Simulation summary

CuPt-type In₀.₅Al₀.₅P / PBE+D3 / theoretical widest gap near the Fermi level: 1.432 eV / theoretical gap between filled and empty levels: 1.432 eV; vs experiment: In0.5Al0.5P (zincblende random alloy, F-43m): smallest direct gap = 2.6 eV (film, low-temperature optical absorption)
In3P2As (space group P3m1) / PBE+D3 / theoretical widest gap near the Fermi level: 0.514 eV / theoretical gap between filled and empty levels: 0.514 eV
ordered K₀.₅Li₀.₅TaO₃ (space group Pmm2, no. 25), neutral oxygen vacancy (VO) (site 3 of 4), supercell of 30 atoms / DFT (PBE) (remark: doubtful: the moment doesn't fit the electron count, so bands are partly filled on this k-mesh) / theoretical widest gap near the Fermi level: 1.935 eV / theoretical gap between filled and empty levels: 0.000 eV
ZnAl6SiN8 (space group Pm), neutral Zn-on-N antisite (site 5 of 6), 32-atom cell / HSE03 / theoretical widest gap near the Fermi level: 1.698 eV / theoretical gap between filled and empty levels: 0.879 eV / net spin moment of the cell: 1 μB / largest spin moment on one atom: 0.070 μB
chalcopyrite MgN₂Si (space group I4̄2d, no. 122), neutral silicon vacancy (VSi), supercell of 32 atoms / HSEsol / theoretical widest gap near the Fermi level: 1.666 eV / theoretical gap between filled and empty levels: 1.645 eV / net spin moment of the cell: 4 μB / largest spin moment on one atom: 0.571 μB; vs experiment: undoped MgN2Si (wurtzite-type superstructure, orthorhombic, Pna21): band gap = 5.6 eV (powder, X-ray absorption and emission spectroscopy)
ordered Si₀.₅Ge₀.₅ (space group P3m1, no. 156) / DFT (PBEsol) / theoretical widest gap near the Fermi level: 0.278 eV / theoretical gap between filled and empty levels: 0.278 eV; vs experiment: Si0.5Ge0.5 (alloy, amorphous): optical gap = 1.45 eV (film, hydrogenated a-Si,Ge:H, about 50 at.% Ge, glow discharge, Tauc plot)
AsB₂Sb (space group R3m, no. 160), substitutional sulfur on the arsenic site (SAs), substitution level 1/16 / PBE+D3(BJ) / theoretical widest gap near the Fermi level: 0.571 eV / theoretical gap between filled and empty levels: 0.000 eV
Y₃AlO₆ (yttrium aluminum oxide) (space group R3, no. 146), substitutional zinc on the aluminum site (ZnAl), substitution level 1/4 / mBJ / theoretical widest gap near the Fermi level: 5.428 eV / theoretical gap between filled and empty levels: 0.000 eV
MgO₄Se (space group Cmcm, no. 63), substitutional niobium on the selenium site (NbSe), substitution level 1/6 / HSE03 / theoretical widest gap near the Fermi level: 3.734 eV / theoretical gap between filled and empty levels: 0.436 eV / net spin moment of the cell: 1 μB / largest spin moment on one atom: 0.361 μB
CaMg₂As₂ (calcium magnesium arsenide) (space group P3̄m1, no. 164) / DFT (PBEsol) / theoretical widest gap near the Fermi level: 1.209 eV / theoretical gap between filled and empty levels: 1.209 eV
α-cristobalite O₂Si / PBE0@PBE / theoretical widest gap near the Fermi level: 8.168 eV / theoretical gap between filled and empty levels: 8.168 eV; vs experiment: O2Si (amorphous, fused silica): band gap = 8.9 eV
ordered Si₀.₅Ge₂.₅N₄ (space group Pm, no. 6), neutral silicon-on-germanium antisite defect (SiGe) (site 5 of 5), supercell of 28 atoms / r2SCAN meta-GGA / theoretical widest gap near the Fermi level: 3.085 eV / theoretical gap between filled and empty levels: 3.085 eV
SnSi4C5 (space group Cm), Al substituting for Sn, 1 in 5 / DFT (PBEsol) / theoretical widest gap near the Fermi level: 0.883 eV / theoretical gap between filled and empty levels: 0.000 eV
ordered Ge₀.₅Si₀.₅C (space group P3m1, no. 156), neutral silicon-on-germanium antisite defect (SiGe) (site 1 of 2), 32-atom simulation cell, -1% equibiaxial strain parallel to (0001) / DFT-LDA / theoretical widest gap near the Fermi level: 1.649 eV / theoretical gap between filled and empty levels: 1.649 eV
K₄NO₁₁Sb₂Ta₂ (space group Pm, no. 6), far configuration / vdW-DF-cx / theoretical widest gap near the Fermi level: 1.616 eV / theoretical gap between filled and empty levels: 0.000 eV
ordered Mg₀.₈Zn₀.₂O (space group R3̄m, no. 166), substitutional lithium on the magnesium site (LiMg) (site 2 of 2), substitution level 1/16 / DFT (PBEsol) / theoretical widest gap near the Fermi level: 3.473 eV / theoretical gap between filled and empty levels: 0.000 eV
SrCu₂S₂ (strontium copper sulfide) (space group I4/mmm, no. 139) / PBE0 / theoretical widest gap near the Fermi level: 2.712 eV / theoretical gap between filled and empty levels: 2.712 eV
ordered Sb₂Se₀.₅Te₂.₅ (space group P1̄, no. 2), neutral selenium-on-tellurium antisite defect (SeTe) (site 1 of 3), supercell of 30 atoms / PBE0@PBE (remark: doubtful) / theoretical widest gap near the Fermi level: 0.419 eV / theoretical gap between filled and empty levels: 0.419 eV
MgZn₅O₆ (magnesium zinc oxide) (space group R3, no. 146), substitutional chlorine on the oxygen site (ClO) (site 4 of 4), dopant: Cl, 16.7% / DFT (PBEsol) / theoretical widest gap near the Fermi level: 1.297 eV / theoretical gap between filled and empty levels: 0.000 eV
YSc₂InN₄ (yttrium scandium indium nitride) (space group Pmm2, no. 25), substitutional carbon on the nitrogen site (CN) (site 1 of 4), with 12.5% carbon and +2% equibiaxial strain parallel to (001) in the ordered crystal's frame / DFT (PBEsol) / theoretical widest gap near the Fermi level: 0.238 eV / theoretical gap between filled and empty levels: 0.000 eV
LuF₃ (lutetium fluoride) (space group P3̄m1, no. 164), substitutional barium on the lutetium site (BaLu), substitution level 1/9 / optB88-vdW / theoretical widest gap near the Fermi level: 6.995 eV / theoretical gap between filled and empty levels: 0.000 eV
ordered Mg₀.₅Cd₀.₅Se₀.₂₅Te₀.₇₅ (space group C2, no. 5), substitutional antimony on the tellurium site (SbTe) (site 1 of 2), dopant: Sb, 16.7% / PBE+D3 / theoretical widest gap near the Fermi level: 0.832 eV / theoretical gap between filled and empty levels: 0.000 eV
ordered W₀.₂₅Mo₀.₇₅O₃ (space group Pm, no. 6), substitutional nitrogen on the oxygen site (NO) (site 10 of 12), dopant: N, 4.17% / HSEsol (remark: doubtful) / theoretical widest gap near the Fermi level: 1.720 eV
Cu₂O (copper oxide) (space group Pn3̄m, no. 224), neutral fluorine interstitial (Fᵢ), supercell of 24 atoms / HSE06 hybrid DFT (remark: doubtful) / theoretical widest gap near the Fermi level: 1.011 eV / net spin moment of the cell: 1 μB; vs experiment: undoped Cu2O (cuprite, Pn-3m): band gap = 2.2 eV
F₆PTl (space group R3̄m, no. 166), substitutional lead on the thallium site (PbTl), substitution level 1/4 / revPBE / theoretical widest gap near the Fermi level: 4.846 eV / theoretical gap between filled and empty levels: 0.305 eV
Cl₃Cs₂F₃Pt (space group Fmm2, no. 42), neutral platinum vacancy (VPt), supercell of 36 atoms / r2SCAN meta-GGA (remark: doubtful: the cell's symmetry or starting geometry may have kept it from a lower structure) / theoretical widest gap near the Fermi level: 1.346 eV / theoretical gap between filled and empty levels: 1.346 eV
Al₂As₂GaP (space group Pm, no. 6) / r2SCAN meta-GGA / theoretical widest gap near the Fermi level: 1.775 eV / theoretical gap between filled and empty levels: 1.775 eV
AlN (aluminum nitride) (space group Fm3̄m, no. 225), substitutional carbon on the nitrogen site (CN), dopant: C, 12.5% / DFT (PBE) / theoretical widest gap near the Fermi level: 3.511 eV / theoretical gap between filled and empty levels: 0.000 eV; vs experiment: undoped AlN (wurtzite, P63mc): band gap = 6.2 eV (300 K, direct)
ordered KTa₀.₅Nb₀.₅O₃ (space group Pm, no. 6) / HSE06 hybrid DFT / theoretical widest gap near the Fermi level: 3.212 eV / theoretical gap between filled and empty levels: 3.212 eV; vs experiment: KTa0.5Nb0.5O3 (alloy): band gap = 3.6 eV
ClNSr₂ (space group R3̄m, no. 166) / TPSS / theoretical widest gap near the Fermi level: 1.975 eV / theoretical gap between filled and empty levels: 1.975 eV
K2NiF4-type F₄K₂Mn / r2SCAN+rVV10 / theoretical widest gap near the Fermi level: 2.886 eV / theoretical gap between filled and empty levels: 2.886 eV
CaLaAlO4 (space group I4mm) / rSCAN / theoretical widest gap near the Fermi level: 3.497 eV / theoretical gap between filled and empty levels: 3.497 eV